* NaTl$_{3}$In$_{4}$I$_{8}$ in R-3m: r2SCAN+rVV10 computed band gap 1.62 eV
* Tl$_{2}$Ba$_{3}$PuO$_{9}$ in P-3m1: HSE computed band gap 1.56 eV
* NH$_{4}$ZrF$_{5}$·H$_{2}$O in P2$_{1}$/c: HSE computed band gap 8.09 eV
* CsCuPSe$_{3}$ in P2$_{1}$/c: HSE computed band gap 2.32 eV [experiment: band gap 2.44 eV (powder, 295 K, diffuse reflectance)]
* Na$_{2}$(SH)(SeH) in Pmc2$_{1}$: r²SCAN computed band gap 3.25 eV
* Fe$_{3}$Al$_{2}$Si$_{3}$O$_{12}$ in Cc: r2SCAN+U computed band gap 3.19 eV
* C24H26Cl2N4O12 in P2/c: HSE computed band gap 3.67 eV
* Ag$_{2}$ScTe$_{3}$ in C2/m: HSE computed band gap 0.00 eV